formula, symmetry, case, theory, remark, result, lab value
tetragonal Cd1 Mo1 O6 Te1, "P-42_1m, no. 113", +2% biaxial strain in the (001) plane, PBE+D3(BJ), -, mean atomic volume 14.5 Å3/atom, "unstrained Cd1 Mo1 O6 Te1 (P-421m): volume 14.07 Å³/atom (293 K, diffraction)"
cubic metallic silver, "Fm-3m, no. 225", at 9 GPa, CHGNet 0.3.0 (machine-learned potential), -, mean atomic volume 16.6 Å3/atom, Ag (Fm-3m) at ambient pressure: volume 16.87 Å³/atom (diffraction)
orthorhombic C3 Nb1 Ta2, "Ima2, no. 46", -, WC, -, heat of formation -0.16 eV atom⁻¹, -
trigonal Ag3 Al7 Co4, "P3m1, no. 156", -, SevenNet-l3i5 (machine-learned potential), -, bulk modulus 123 GPa, -
triclinic Hg2 S1 Se1, "P1, no. 1", -, PET-OMat-S (machine-learned potential), -, mean atomic volume 28.9 Å3/atom, -
rhombohedral Ge4 Nb2 Ta1 W1, "R3m, no. 160", -, PET-OMAD-S (machine-learned potential), -, mean atomic volume 17.3 Å3/atom, -
tetragonal hafnium zirconate, "P-4m2, no. 115", +2.4% shear strain between [001] and [110], AM05, -, E_strain 0.495 meV per atom; shear component of the stress tensor 0.501 GPa, -
orthorhombic zirconium titanate, "Pnc2, no. 30", -, HSE, -, computed band gap 4.81 eV, "ZrTiO4 (alloy, Pbcn): band gap 3.65 eV (diffuse reflectance at room temperature)"
PbFeO2, P4/mmm, -, PET-OMat-S (machine-learned potential), -, mean atomic volume 15.0 Å3/atom, -
rhombohedral Ge9 Si1, "R3m, no. 160", -, PET-OMAD-S (machine-learned potential), without LO-TO splitting, highest phonon wavenumber at q = 0 (without LO–TO splitting) 379 cm-1, -
hexagonal F1 Mo1 Sb1, "P-6m2, no. 187", on the lattice of MoAsF, rVV10, -, "near-Fermi-level density of states (DOS, window half-width ≈ 0.2 eV) 0.737 states/eV per atom; DOS spin polarization near E_F 29.96 %; largest on-site spin moment 0.720 μB", -
monoclinic In1 N2 Sc1, "C2, no. 5", -, GGA-PBE, -, heat of formation -0.75 eV atom⁻¹, -